Simulation summary

With EAM (force field), we obtain for monoclinic Mo5Ag (P2/m, No. 10) (+2% axial strain along [001] at fixed cross-section) an E_strained − E_unstrained of 6.826 meV atom⁻¹ and a σ (uniaxial, tension positive) of 6.693 GPa.
Calculations on trigonal Pt7GeSi (P3m1, No. 156) with DFT-PBE yield an a-axis lattice constant of 4.366 Å, a cell length c of 8.549 Å, a theoretical density of 17.25 g/cc and an avg. NN distance rNN of 2.528 Å.
Calculations on tetragonal Ba2TiO4 (I4/mmm, No. 139) (lattice fixed to that of Ba2HfO4) with PET-MAD-S 1.6 (machine-learned potential) yield a Hill-averaged shear modulus GH of 48.79 GPa, a Hill-averaged Young's modulus of 116.9 GPa, a second-order elastic constant C11 of 130.8 GPa, a second-order elastic constant C12 of 35.88 GPa, a second-order elastic constant C13 of 37.09 GPa and a second-order elastic constant C33 of 101.4 GPa.
With SevenNet-l3i5+D3(BJ) (machine-learned potential), we obtain for rhombohedral Zn2HfPbO6 (R3, No. 146) a lowest optical-branch frequency at the BZ center (negative for an imaginary mode) of 87.24 1/cm.
Calculations on orthorhombic PtNiGe2 (Pmc21, No. 26) with SevenNet-l3i5 (machine-learned potential) yield a ΔHf of -0.41 eV per atom.
With SevenNet-l3i5 (machine-learned potential), we obtain for tetragonal Pb2SnTiO6 (P4mm, No. 99) a volume of 14.7 Å³/atom.
Calculations on Mn3NiGe2O8 (Imma) with DFT-r2SCAN yield a net magnetization of 0.21 Bohr magnetons per atom.
With MEAM (force field), we obtain for orthorhombic Fe5Co3 (Cmmm, No. 65) (+0.75% isotropic strain within the (001) plane) an E_strained − E_unstrained of 1.377 meV atom⁻¹ and a half-trace of the in-plane stress tensor (compression negative) of 2.522 GPa.
With DFT-PBE, we obtain for K6OBr4 (R-3c) a theoretical density of 2.510 g/cc, an avg. NN distance rNN of 2.898 Å, an a-axis lattice constant of 12.78 Å, a cell length c of 15.99 Å and a mean first-shell distance at the K site of 2.612 Å.
Calculations on orthorhombic CoVSe4 (Cmmm, No. 65) (P = 5 GPa) with AM05 yield an average DOS within approximately ±0.2 eV of the Fermi level of 0.764 states/eV per atom.
Calculations on monoclinic Sn2GeSi3N8 (Pm, No. 6) (+1.2% uniaxial strain parallel to [001]) with DFT-PBE yield an E_strained − E_unstrained of 0.766 meV atom⁻¹ and a σ (uniaxial, tension positive) of 1.744 GPa.
With MACE-MPA-0 (machine-learned potential), we obtain for rhombohedral Ga5AlN6 (R3, No. 146) a volume of 11.5 Å³/atom.
With rev-vdW-DF2, we obtain for WMo3O12 (Pm) (+1.5% biaxial strain in the (001) plane) (remark: doubtful) an orientationally averaged effective hole mass (harmonic average) of 1.821 m_e.
Calculations on monoclinic HfTaPd2Si4 (Pm, No. 6) (+2% isotropic strain within the (100) plane) with DFT-r2SCAN yield a maximum distance from Pd to its first-shell neighbors of 2.946 Å and a strain perpendicular to the (100) plane of -1.603 %.
Calculations on orthorhombic CuBiSCl2 (Cmcm, No. 63) (-3% axial strain along [010] at fixed cross-section) with DFT-PBE yield an E_strained − E_unstrained of 3.007 meV atom⁻¹ and a σ (uniaxial, tension positive) of -1.264 GPa.
With DFT (LDA), we obtain for tetragonal MgSnSTe (P4/mmm, No. 123) (P = 1.5 GPa) (remark: doubtful) an average DOS within approximately ±0.2 eV of the Fermi level of 0.123 states/eV per atom.
Calculations on rhombohedral LaYScAlO6 (R3, No. 146) with DFT-r2SCAN yield a volume of 11.8 Å³/atom.
Calculations on monoclinic Ni3Te2 (P21/m, No. 11) (+0.5% isotropic strain within the (001) plane) with DFT-PBEsol yield an a-axis lattice constant of 6.032 Å, a lattice parameter b of 3.759 Å, a cell length c of 7.385 Å, a theoretical density of 8.558 g/cc, an avg. NN distance rNN of 2.510 Å and a shortest Ni–neighbor distance in the first coordination shell of 2.477 Å. As measured, Ni3Te2 (P21/m) has a = 7.538, b = 3.793, c = 6.088 Å (database entry of the structure in J. Alloys Compd. 376, on the paper's own axes).
With GFN1-xTB (tight binding), we obtain for W2SSe3 (P-3m1) a volume of 18.4 Å³/atom.
With DFT (LDA), we obtain for hexagonal NbTa2MoS8 (P-6m2, No. 187) a theoretical band gap Eg of 0.00 eV.
Calculations on tetragonal Hf2SnSiO8 (I-4m2, No. 119) (+3% isotropic strain within the (001) plane) with SevenNet-l3i5 (machine-learned potential) yield an E_strained − E_unstrained of 21.39 meV atom⁻¹ and a half-trace of the in-plane stress tensor (compression negative) of 8.827 GPa.
Calculations on tetragonal Cd2SSe (P4/mmm, No. 123) with DFT-PBEsol yield an average DOS within approximately ±0.2 eV of the Fermi level of 0.109 states/eV per atom.
With PET-OMat-S (machine-learned potential), we obtain for IrCo2Ni (P4/mmm) (remark: not the ground state) a second-order elastic constant C44 of 156.7 GPa, a Hill-averaged Poisson ratio of 0.207, a polycrystalline longitudinal sound velocity of 4.860 km s⁻¹, a transverse acoustic velocity vT in polycrystalline form of 2.955 km s⁻¹ and a Debye characteristic temperature from elastic data of 426.0 K.
With r2SCAN+rVV10, we obtain for In3GaPSb3 (Pmm2) (+3.6% uniaxial strain along [001]) (remark: doubtful) an E_strained − E_unstrained of 5.316 meV atom⁻¹.